Crystal	Symmetry	Case	Functional	Remark	Formation energy [eV per atom]	measured
In₅AlN₆	Cm, no. 8	-	GGA-PBEsol	-	-0.25	-
Mo₃ReS₆Se₂	Cm, no. 8	-	DFT-LDA	doubtful: it includes the strain energy of another functional's geometry	-0.91	-
La₂MnNiO₆	Fm3̄m, no. 225	-	GGA-PBE	-	-2.41	-
LaSb₂As₃	P6̄m2, no. 187	-	GGA-PBE	-	-0.33	-
Sr2HfZrO6	P4/mmm	-	revPBE	doubtful: it includes the strain energy of another functional's geometry	-3.27	-
Li₂MnPtO₄	P2/c, no. 13	-	PBE+U	-	-1.76	-
MoWS4	P-6m2	-	rVV10	-	-0.93	-
HfTiB2	Pmn21	-	PET-OMAD-S (machine-learned potential)	-	-0.82	-
ordered Sn₀.₅Si₀.₅C	R3m, no. 160	-	BLYP	-	0.43	-
L12 PtCu₃	-	-	LDA+SOC	-	-0.12	formation enthalpy = -0.112 eV per atom
ordered Mg₀.₃₇₅Zn₀.₆₂₅O	P3m1, no. 156	25% unlike-species pairs, P3m1 ordering	GGA-PBEsol	-	-1.95	-
BaCa₄Si₃	P4/mmm, no. 123	-	DFT-LDA	doubtful: it includes the strain energy of another functional's geometry	-0.43	-
CrMoO₆	P4mm, no. 99	-	r²SCAN	doubtful: it relaxed to a cell whose proportions differ from the given one's by over 8%	-1.72	-
Na₂MnCoAs₂	P4̄m2, no. 115	-	WC	doubtful: it includes the strain energy of another functional's geometry	-0.32	-
Ta₂Nb₂ZrMoN₆	P6̄, no. 174	-	GGA-PBEsol	-	-1.30	-
RuNiAl₄	R3̄m, no. 166	-	GGA-PBEsol	-	-0.35	-
YScInN₃	Cmmm, no. 65	-	GGA-PBE	doubtful: it includes the strain energy of another functional's geometry	-1.05	-
ordered Ti₀.₄Zr₀.₆N	R3̄m, no. 166	-	PET-OMAD-S (machine-learned potential)	-	-1.93	-
3R-MoSSe	-	-	DFT-LDA	doubtful: it includes the strain energy of another functional's geometry	-0.90	-
ordered WS₀.₅SeTe₀.₅	P3m1, no. 156	10% unlike-species pairs, P3m1 ordering	rev-vdW-DF2	-	-0.48	-
R-Nb2O5	C2/m	-	PBE+D3(BJ)	-	-2.68	Nb2O5 (phase not stated): formation enthalpy = -2.8181 eV/atom
NaCr₃F₁₀	Fdd2, no. 43	-	PBE+U	-	-3.05	-
BaSrZrSnO₆	F4̄3m, no. 216	-	LAK	-	-3.12	-
L10 FeNi	P4/mmm, no. 123	-	SevenNet-0 (machine-learned potential)	-	-0.06	-